Within vdW-DF-C09, SrZn2P2 (space group P-3m1) is found to have a calculated band gap of 0.86 eV. When it is measured, the optical gap is 1.7 eV (an indirect gap, at an unstated temperature, from a diffuse-reflectance Tauc plot, on a powder). Within DFT (r2SCAN), CdRh2O4 (space group Fd-3m) is found to have a volume of 12.2 Å3/atom. Within DFT (PBEsol), AlBP2 (space group R3m) (under 2 GPa) is found to have a volume of 15.6 Å3/atom. MgCdZnTe2Se (space group C2) was studied in DFT-LDA, where its volume equals 29.0 Å3/atom.